Simulation summary

formula & symmetry & functional & remark & result & experiment \\
\hline
Bi2ZnSr2 & Pmmn, #59 & r2SCAN+rVV10 & - & net magnetic moment 0.00 μB/atom & - \\
Li3Ni2O5 & C2 & r2SCAN+U & - & theoretical band gap 0.39 eV & - \\
Rb2AgP3S9 & P1 & HSEsol & - & theoretical least direct gap 3.67 eV; density 2.51 g/cm³; energy above competing phases 13 meV/atom & - \\
CaLi2SiO4 & I-42m, #121 & r2SCANh & - & volume 10.2 Å³/atom & volume 10.33 Å³/atom (diffraction) \\
GaBeBS4 & I-4, #82 & HSEsol & - & theoretical least direct gap 3.21 eV; density 3.24 g/cm³ & - \\
GeVO4 & I41md, #109 & r2SCAN+U & - & lead of parallel spins over the best other order -2.4 meV per magnetic atom & - \\
CsTi2AsTe2 & P4/mmm & r²SCAN & - & formation energy -0.92 eV/atom & - \\
HfSiP2N6 & C2/c, #15 & HSE & - & theoretical band gap 4.20 eV & - \\
Sc2MgCl6 & Fdd2, #43 & r²SCAN & - & volume 23.3 Å³/atom & - \\
Nb2KO4 & Pmm2, #25 & r²SCAN & - & density 4.71 g/cm³; energy above competing phases 34 meV/atom; cohesive energy 6.17 eV/atom; states at Fermi level 0.30 per eV per atom & - \\
Ce2NTe & R-3m, #166 & r²SCAN & - & largest atomic moment 0.87 μB; magnetisation 0.00 T; size of the spin polarisation at Fermi level 0.0 %; lead of parallel spins over the best other order -15 meV per magnetic atom & - \\
CrPbO4 & P21/c, #14 & DD-r2SCANH with spin-orbit coupling & - & excess of the least direct gap over the band gap by DD-r2SCANH 0.08 eV & - \\
Ni2HfSi4 & Cmcm, #63 & r²SCAN & - & volume 13.7 Å³/atom & - \\
VNaN2 & I-42d, #122 & GGA-PBE & - & theoretical least direct gap 1.54 eV & - \\
litharge-type SnO & - & GGA-PBE & - & net magnetic moment 0.00 μB/atom & - \\
AgThSi & P63/mmc, #194 & r²SCAN & the magnetic order is undecided & largest atomic moment 0.12 μB; magnetisation 0.06 T; size of the spin polarisation at Fermi level 45 %; lead of parallel spins over the best other order 3 meV per magnetic atom & - \\
BaMgGe & Pnma & HSE & - & net magnetic moment 0.00 μB/atom & - \\
GaCuCoHf & P3m1, #156 & r²SCAN & - & formation energy -0.36 eV/atom & - \\
AlMgNa2F7 & Imma, #74 & the RPA on the volume (on PBEsol's orbitals) & - & volume by the RPA 11.79 Å³ per atom & volume 11.64 Å³/atom (diffraction) \\
ZnBe2Cl6 & Fdd2 & GGA-PBE & - & net magnetic moment 0.00 μB/atom & - \\
Pd6GdK & P4/mmm, #123 & r²SCAN & - & shear modulus 31 GPa; Young's modulus 84 GPa & - \\
inverse Heusler NiFe2Si & - & r²SCAN & - & largest atomic moment 2.90 μB; magnetisation 1.42 T; size of the spin polarisation at Fermi level 20 %; lead of parallel spins over the best other order 65 meV per magnetic atom & saturation moment per atom 1.025 μB (inverse Heusler, Hg2CuTi type, SQUID magnetometry) \\
Al3Na2AsTe4 & P1, #1 & HSEsol & - & formation energy -0.67 eV/atom & - \\
Sr2AsI & R-3m, #166 & a fit to the RPA's screening (on r2SCAN's bands) & - & inverse range of the screening 1.15 Å⁻¹ & - \\